First-principles data

formula  space group  case  method  result  experiment
MgHf4N2Te  P-6m2  -  GGA-PBEsol  DOS near E_F (about ±0.2 eV) 0.469 states/eV per atom  -
Ba3CoNb2O9 (barium cobalt niobate)  P-3m1  shear strain of +4.5% between the [0001] and [11-20] directions  r²SCAN  maximum local spin moment 2.671 Bohr magnetons  unstrained Ba3CoNb2O9 (P-3m1): ordered moment = 1.02 μB (for Co, 0.244 K, neutron powder diffraction)
Ru2CaBSi2  P4/mmm  -  HSEsol  computed bandgap 0.00 eV  -
ReMoS4  -  2D form  optB88-vdW  vacuum work function 4.73 eV  -
pyrite-type PtP2  Pa-3  -  HSE03  computed bandgap 1.52 eV  -
CuPt4Ni3  P4/mmm  -  DFT-LDA  V/N 12.6 Å^3/atom  -
Al2Se3S2  Cm  uniaxial strain ∥ [010]: -2%  PET-OMAD-S+D3(BJ) (machine-learned potential)  V/N 20.5 Å^3/atom  -
C10H24P2O4  C2/m  -  HSE06+BSE  ground-state direct-exciton binding energy 2.820 eV  -